Computed values

ZrTi2Se6, neutral Vac_Ti center in a sheet, periodic cell with 27 atoms; AM05 (remark: doubtful); valence band maximum below the vacuum level 5.72 eV
CaIr4Si2 [#136]; MS-B86bl (remark: doubtful: it includes the strain energy of another functional's geometry); formation energy per atom -0.59 eV per atom
CsNaZnS2, (001) film, about 8 Å thick (on the ordered crystal's own axes), with O for the outermost S; PBEsol; valence band maximum below the vacuum level 3.68 eV
alpha-NbO2 [I41/a], neutral Nb vacancy (site 1 of 2), 48-atom cell, O-rich; PBEsol; E_form -5.16 eV
MgGaAlS3Se [#8]; PBEsol; photon energy at which the absorption coefficient reaches 10 μm⁻¹ 3.229 eV; reflectance R at λ = 589 nm 21.58 %; index of refraction n for 589 nm light 2.735; k (589 nm) 0.006; index of refraction n for 193 nm light 2.290; k (193 nm) 2.014
ScFeCo2Sb2 [#31], Ru_Fe center, 1/4 substitution; r²SCAN+rVV10; density of electronic states g(E) within roughly 0.4 eV on either side of the Fermi level 0.414 states/eV per atom; spin polarisation in the vicinity of the Fermi level 43.43 %; M_tot per cell 12.01 Bohr magnetons; highest spin moment of any atom 3.189 Bohr magnetons
CsRbInBiI6 [#146]; r²SCAN0; calculated bandgap energy 2.09 eV
delta′-dititanium nitride; AM05; density of electronic states g(E) within roughly 0.4 eV on either side of the Fermi level 0.467 states/eV per atom
Cu2Sb2S5, Ti_Sb center in a sheet, 1/8 substitution; N12; E_vac − E_F 5.82 eV
Y2Se2Te [#71]; HSE06; V/N 32.1 Å^3/atom
Mn3Fe4 [#146], Ni_Fe center (site 2 of 2), 1/20 substitution; PET-OMat-S (machine-learned potential); substitutional energy 0.21 eV
high-pressure clinoenstatite (magnesium metasilicate); DD-RSH-CAM; calculated width of the largest electronic gap close to E_F 9.105 eV; calculated gap between the highest occupied and lowest unoccupied levels 9.105 eV [observed: MgSiO3 (enstatite, Pbca): band gap = 8.8 eV (300 K, normal-incidence specular reflectance)]
CaNiAl [Pbcm], (010) surface, 11.2 Å film; HSE06; calculated bandgap energy 0.00 eV
Hf2TaNbC4 [#139], neutral Vac_Hf center, periodic cell with 32 atoms; r2SCAN; density of electronic states g(E) within roughly 0.4 eV on either side of the Fermi level 0.256 states/eV per atom
BaCuSbTe3 [P21/m]; PBEsol; calculated bandgap energy 0.36 eV
Cs2K2CdP2 [R-3m]; PBEsol; calculated bandgap energy 0.76 eV
WMo3Se7Te [#6], neutral Se_Mo center (next to 4 Se and 2 Te), 24-atom cell, μ_i = μ_i(pure element); rev-vdW-DF2 (remark: doubtful: it includes the strain energy of another functional's geometry); E_form 4.29 eV
In5Ga3Te2Se6 [#8], 2D slab, 1-layer slab; rVV10; valence band maximum below the vacuum level 5.84 eV
BiIn2SbTe6 [#6]; r²SCAN+D3(BJ); average layer-to-layer distance 10.22 Å
perovskite CrMn2SbO6; r2SCAN (remark: not the ground state); highest spin moment of any atom 4.358 Bohr magnetons [observed: ordered moment = 4.8 μB (for Mn, 2 K, neutron powder diffraction)]
Ag5F6 [#12], (010) surface plane, 14.6 Å slab; HSE06; density of electronic states g(E) within roughly 0.2 eV on either side of the Fermi level 0.333 states/eV per atom
Pt4CuAl3 [#12], Ga_Al center (next to 4 Al and 8 Pt), 1/12 substitution; r²SCAN+SOC (remark: doubtful: it includes the strain energy of another functional's geometry); substitutional energy 1.04 eV
Be3HgTe4 [P-43m]; WC; formation energy per atom -0.26 eV per atom
Ru2IrCuAl2 [#123], (101) surface plane, 8.4 Å slab; r2SCAN; surface energy γ 2.58 J/m^2
ReSeTe [#216], (110) surface plane, 9.0 Å slab; HISS+SOC (remark: doubtful: the gap is so narrow that the bands may be crossed or inverted); calculated direct gap E_g,dir 0.156 eV
HfNbCSn [#164], (11-20) surface plane, 4.9 Å slab; r²SCAN+SOC (remark: doubtful: it includes the strain energy of another functional's geometry); surface energy γ 2.11 J/m^2
NaAlPo2 [I4/mcm], (101) surface, 10.7 Å film; PBEsol; conduction band minimum below the vacuum level 3.59 eV
Ti5In2Bi [#139], (100) surface plane, 10.4 Å slab; HISS; density of electronic states g(E) within roughly 0.2 eV on either side of the Fermi level 0.505 states/eV per atom
Nb2VAu [#123], (110) surface plane, 11.4 Å slab; HSE06 (remark: doubtful: it includes the strain energy of another functional's geometry); surface energy γ 2.00 J/m^2
MnCo4 [#87], (110) surface plane, 11.6 Å slab; HSE12; E_vac − E_F 4.21 eV
RuRh3 [#194]; r2SCAN; V/N 13.7 Å^3/atom
Nb3S4 [#164]; rVV10; density of electronic states g(E) within roughly 0.4 eV on either side of the Fermi level 0.344 states/eV per atom